Bi2SSe2, 2D form, 180°-twisted bilayer, Se-on-Bi stacking
functional: PBE+D3(BJ)
electron affinity χ: 5.04 eV

orthorhombic ordered Hf0.5Ti0.5O2 (No. 51), superlattice, 2/2 stacking
functional: DFT-PBE
relative permittivity ε_r (electronic contribution, averaged over directions): 5.297

tetragonal CoFeMn (No. 107)
functional: MEAM (force field)
atomic volume: 11.6 Å^3/atom

InTe, 2D form, bilayer, 0° twist, Te atop Te
functional: hybrid DFT (HSE06)
ionization potential: 5.56 eV

cubic TlKTeCl6 (No. 216), superlattice, 1/1 stacking
functional: DFT (LDA)
atomic volume: 25.6 Å^3/atom

hexagonal MoB2 (No. 194)
functional: DFT-PBEsol
E_f: -0.48 eV atom⁻¹
observed: MoB2 (phase not stated): formation enthalpy -23 kcal/mol, or -0.332 eV/atom (298 K)

GaSe, 2D form
functional: HSE06@PBE
calculated minimum direct band gap: 2.937 eV

GaS, 2D form, 180°-twisted bilayer, S-on-Ga stacking
functional: optB88-vdW
electron affinity χ: 4.09 eV

PdBrCl (P2/c), 2 + 2 superlattice
functional: rev-vdW-DF2
electron effective mass: 0.68 m_0

2H delafossite GaCuO2
functional: MACE-MPA-0 (machine-learned potential)
atomic volume: 11.5 Å^3/atom
observed: GaCuO2 (R-3m): volume 11.32 Å³/atom (diffraction)

TlLuPI, 2D form, 180°-twisted bilayer, Tl-on-I stacking
functional: rev-vdW-DF2
remark: doubtful
ionization potential: 5.51 eV

B3 AlP
functional: PBEsol+D3(BJ)
electron effective mass: 0.32 m_0

orthorhombic GaInPAs (No. 25), superlattice, 3/3 stacking
functional: DFT (r2SCAN)
electron effective mass: 0.06 m_0

GeBi2Te4, 2D form, 2L, parallel, top-layer Te over bottom-layer Bi
functional: HSE06@PBE
electron affinity χ: 4.02 eV

hexagonal Lu2O3
functional: mBJ
electron effective mass: 0.51 m_0

monoclinic Mo2NbTaAs4 (No. 6), superlattice, 1/1 stacking
functional: DFT-PBEsol
remark: doubtful: it includes the strain energy of another functional's geometry
E_f: -0.42 eV atom⁻¹

monoclinic PtCo2Pd (No. 12)
functional: DFT-PBEsol
electronic density of states near the Fermi level (within about 0.4 eV): 1.150 states/eV per atom
spin polarisation near the Fermi level: -65.36 %
maximum spin magnetic moment on a single atom: 1.860 μ_B

anti-K2NiF4-type Ca4As2O
functional: DFT (r2SCAN)
atomic volume: 22.8 Å^3/atom

GaInSSe, 2D form, 2L, parallel, top-layer Se over bottom-layer S
functional: DFT (LDA)
remark: doubtful
electron affinity χ: 4.92 eV

WMoCo3Ni3 (P-6m2), 1 + 1 superlattice
functional: MACE-MPA-0 (machine-learned potential)
E_f: -0.06 eV atom⁻¹

monoclinic PdPtTe2Se2 (No. 10), superlattice, 1/1 stacking
functional: rVV10
calculated band gap: 0.00 eV

trigonal WNbTi2Zr2N6 (No. 156), superlattice, 1/1 stacking
functional: DFT-PBEsol
electronic density of states near the Fermi level (within about 0.4 eV): 0.430 states/eV per atom

tetragonal ordered PbGe0.5Sn0.5 (No. 115)
functional: revTPSS
atomic volume: 35.4 Å^3/atom

Hf2PtGa (Pmmm)
functional: DFT (r2SCAN)
atomic volume: 17.9 Å^3/atom

WSeTe, sheet
functional: rVV10
calculated minimum direct band gap: 1.306 eV

hexagonal PdAgCo2 (No. 187), superlattice, 1/1 stacking
functional: EAM (force field)
bulk elastic modulus: 161 GPa

tetragonal RhPdCu6N2 (No. 123), superlattice, 2/2 stacking
functional: MACE-MPA-0 (machine-learned potential)
E_f: 0.21 eV atom⁻¹

rhombohedral LaAlO3
functional: MACE-MPA-0 (machine-learned potential)
E_f: -3.47 eV atom⁻¹
observed: formation enthalpy -3588 kJ/mol for La2Al2O6 (298 K)

WS2, 2D form, bilayer, one layer rotated by 180°, S at the hollow site
functional: DFT (LDA)
interlayer binding energy E_b of the two sheets: 0.149 J m⁻²

ZrS2, 2D form, 180°-twisted bilayer, S-on-Zr stacking
functional: rSCAN
calculated band gap: 1.33 eV

trigonal ordered ZnSe0.5S0.5 (No. 156), superlattice, 2/2 stacking
functional: Stillinger-Weber (force field)
atomic volume: 21.3 Å^3/atom

orthorhombic PtFe2B3 (No. 63)
functional: DFT (r2SCAN)
remark: not the ground state; doubtful: it includes the strain energy of another functional's geometry
E_f: -0.05 eV atom⁻¹